Computed values

B2 VRu [Pm-3m], at 4 GPa | MS-PBEl | atomic volume 13.2 Å^3/atom; vs experiment: VRu (Pm-3m) at ambient pressure: volume 13.37 Å³/atom (diffraction)